With r2SCAN+rVV10, we obtain for trigonal Ca7Li2S14Si4Sr4 [P-3m1] an atomic volume of 23.1 Å³ per atom.
Calculations on CaZnSiH [P4/nmm] with r2SCAN yield an atomic volume of 15.8 Å³ per atom.
With r2SCAN, we obtain for tetragonal intermetallic ZrCu [P4/nmm] an atomic volume of 17.3 Å³ per atom.
Calculations on triclinic CuLi2Ni7O11Ti [P1] with r2SCAN yield an atomic volume of 8.9 Å³ per atom.
Calculations on trigonal Bi3Ho8O8Te [P-3m1] with r2SCAN yield an atomic volume of 18.9 Å³ per atom.
With r2SCAN, we obtain for orthorhombic strontium titanium oxide SrTi2O5 [Pmmn] an atomic volume of 13.7 Å³ per atom. In the lab, SrTi2O5 (Cmm2) shows a volume of 24.65 Å³/atom (diffraction).
Calculations on orthorhombic Ga2Ge2Ir2RuZn [Pnn2] with PBEsol yield an atomic volume of 14.8 Å³ per atom.
With PBEsol, we obtain for tetragonal intermetallic Hf3Ir4Al [P4/mmm] an atomic volume of 16.1 Å³ per atom.
Calculations on tetragonal potassium zinc oxide KZn2O2 [I4/mmm] with r2SCAN yield an atomic volume of 16.1 Å³ per atom.
Calculations on tetragonal rubidium lithium bromide Rb3LiBr4 [P4/nmm] with r2SCAN+rVV10 yield an atomic volume of 35.4 Å³ per atom.
With r2SCAN, we obtain for orthorhombic lithium silver antimonide LiAg2Sb [Pmmn] an atomic volume of 18.8 Å³ per atom.
With PBEsol, we obtain for NbReSi [P-62m] an atomic volume of 14.7 Å³ per atom.
Calculations on tetragonal intermetallic Fe3CoNi4 [P4/mmm] with r2SCAN yield an atomic volume of 11.0 Å³ per atom.
Calculations on monoclinic zirconium tungsten rhenium nitride ZrWRe2N6 [C2] with r2SCAN yield an atomic volume of 11.5 Å³ per atom.
Calculations on RaSr2PbTe4 [Pmmm] with r2SCAN yield an atomic volume of 39.7 Å³ per atom.
Calculations on Lu2IrIn [Fm-3m] with r2SCAN+rVV10 yield an atomic volume of 20.9 Å³ per atom.